How well do first-principles methods describe full-Heusler VCo2Si?

### Lattice constant a
| source | value | notes |
|---|---|---|
| DFT (LDA) | 5.551 Å | calculated |
| DFT-PBE | 5.671 Å | calculated |
| DFT-PBEsol | 5.603 Å | calculated |
| measured | 5.65 Å | polycrystal, 295 K, X-ray diffraction |
| measured | 5.659 Å | - |